Calculated properties

Calculations on Al₆Fe₆Hf (space group Immm) with PBE yield a lattice parameter a of 4.937 angstrom, a unit-cell parameter b of 8.387 angstrom and a c-axis lattice parameter of 8.517 angstrom.
With PBE, we obtain for Pt3NiGeSi3 (space group Pm) (at 12 GPa) a cell volume per atom of 14.1 Å^3/atom.
With PET-OMAD-S (machine-learned potential), we obtain for In₅Co₂Zr₄ (space group P2/m) (-1.5% biaxial strain in the (001) plane) an E_strained − E_unstrained of 4.615 meV atom⁻¹ and a ⟨σ_∥⟩ (tension positive) of -2.532 GPa.
With SevenNet-0 (machine-learned potential), we obtain for SnGeSi₁₀ (space group Cm) a Hill shear modulus of 38.19 GPa, an aggregate Young's modulus Y (VRH) of 98.61 GPa, a Poisson's ratio (Voigt–Reuss–Hill average) of 0.291, a Vickers hardness (empirical model) of 5.767 GPa, a speed of sound (longitudinal, polycrystalline) of 6.533 km/s and a polycrystalline transverse sound velocity of 3.547 km/s.
Calculations on AgScSe₂ (space group R3m) with PBE yield a formation energy from the elements of -1.11 eV per atom.
With PBE, we obtain for an ultrathin sheet of GeSnSSe₃ (remark: doubtful) an ionisation energy of 5.91 eV.
Calculations on GaScYN₃ (space group I4mm) (on the lattice of YScInN3) with PBEsol0 yield a theoretical band-gap energy of 1.85 eV.
With PBE+U, we obtain for ZrMn₃K₂F₁₂ (space group R3̄m) a maximum atom-resolved spin moment of 4.670 μB.
With PBEsol, we obtain for Sc₂InBN₄ (space group Cm) (-1.5% biaxial strain in the (010) plane) a lowest optical phonon frequency at Γ (imaginary shown as negative) of -469.3 cm-1.
With PET-OMat-S (machine-learned potential), we obtain for RhZn (space group Pm3̄m) a cell volume per atom of 13.8 Å^3/atom.
Calculations on CdZnGe4O10 (space group Amm2) with r2SCAN (remark: doubtful) yield a hole effective mass (harmonic mean over directions) of 4.769 m0.
Calculations on Cs₂Ge₂Br₃I₃ (space group Cm) (-2.4% biaxial strain in the (001) plane) with PBEsol (remark: doubtful) yield an E_strained − E_unstrained of 6.080 meV atom⁻¹.
When AlN (P63mc) is measured, the formation enthalpy is -76.5 kcal/mol (298 K). Calculations on wurtzite AlN (space group P63mc) with PBEsol yield a formation energy from the elements of -1.64 eV per atom.
With r2SCAN, we obtain for Pd₂Pt₄GeSi₂ (space group Immm) a formation energy from the elements of -0.65 eV per atom.
Calculations on an ultrathin sheet of MoNbS₄ with LDA (VWN) yield an electronic DOS in a window of about ±0.2 eV centered on the Fermi energy of 0.490 states/eV per atom.
With rVV10, we obtain for SnPb₂GeF₈ (space group P4mm) a lowest optical phonon frequency at Γ (imaginary shown as negative) of -150.2 cm-1.
Calculations on an ultrathin sheet of SnGeIn₄Te₈ with PBE yield a formation energy from the elements of -0.23 eV per atom.
Calculations on Ca2Bi2Se5 (space group P-3m1) (on the lattice of Pb2Bi2Se5) with r2SCAN+rVV10 yield an electron effective mass of 0.25 m0.
Experiment gives SrSe (Fm-3m) at ambient pressure a volume of 30.23 Å³/atom (diffraction). With CHGNet 0.3.0+D3(BJ) (machine-learned potential), we obtain for rocksalt strontium selenide (at 4 GPa) a cell volume per atom of 27.8 Å^3/atom.
Calculations on AlGa₂In₂P₅ (space group R3m) (at 1.5 GPa) with PBE+D3 yield a hole effective mass (harmonic mean over directions) of 0.216 m0.
With LDA, we obtain for Zn₂SnCdO₄ (space group C2/m) (on the lattice of MgSnZn2O4) a theoretical band-gap energy of 0.89 eV.
With LAK, we obtain for In₂GaY₂As (space group Amm2) (at 0.5 GPa) an electronic DOS in a window of about ±0.2 eV centered on the Fermi energy of 0.291 states/eV per atom.
With PET-OMat-S (machine-learned potential), we obtain for In₂B₂N₃P (space group P3m1) a cell volume per atom of 12.5 Å^3/atom.
Calculations on In₂PN (space group P3m1) (at 2 GPa) with PBE yield a theoretical band-gap energy of 0.00 eV.
In the lab, unstrained Ge (Fd-3m) shows a volume of 22.64 Å³/atom (298 K, diffraction). Calculations on 4H-germanium (-3% biaxial strain in the (0001) plane) with Tersoff (force field) yield a cell volume per atom of 21.6 Å^3/atom.
Calculations on an ultrathin sheet of BiSbSeTe₂ with PET-OMat-S (machine-learned potential) yield a lowest optical phonon frequency at Γ (imaginary shown as negative) of 39.22 cm-1.
With PBE, we obtain for ScZrVMn (space group Pmmm) (+2.25% shear strain between [100] and [010]) (remark: not the ground state) a total magnetic moment per atom of 1.21 μB/atom.
With r2SCAN+rVV10, we obtain for CdLa (space group Pm3̄m) (on the lattice of LaZn) a bulk modulus B of 82 GPa.
With PBEsol, we obtain for Ge₃Si₃N₈ (space group Pm) (-1.5% uniaxial strain along [010]) a cell volume per atom of 11.3 Å^3/atom.
With PBEsol, we obtain for Nb₂S₂SeTe (space group P3m1) (P3m1 order with 8% unlike pairs) (remark: doubtful: it includes the strain energy of another functional's geometry) a total energy minus that of the P3m1 configuration in which 23% of pairs are unlike of -19.69 meV atom⁻¹.
Calculations on Cd₂MgGeO₄ (space group Amm2) with LDA (remark: doubtful: it includes the strain energy of another functional's geometry) yield a formation energy from the elements of -1.57 eV per atom.
With PBE, we obtain for TiSiO4 (space group F-43m) a bulk modulus B of 111 GPa.